Simulation summary

Ag3PS4 in I-42m | r2SCAN+D4+SOC | calculated smallest valence-to-conduction band gap at the same k-point 1.717 eV; vs experiment: Ag3PS4 (Pmn21): band gap = 2.43 eV (powder, diffuse reflectance)
ordered In0.25Al0.75P0.5As0.5 in #38, uniaxial strain ε = +2.4% along [100] | GLLB-SC | calculated smallest valence-to-conduction band gap at the same k-point 2.315 eV
InPO4 (indium phosphate) in #65, [010]–[100] shear strain: +1.8% | TASK | calculated smallest valence-to-conduction band gap at the same k-point 2.925 eV
SrO4Br2 in #68 | HSE06+D3 | calculated smallest valence-to-conduction band gap at the same k-point 3.706 eV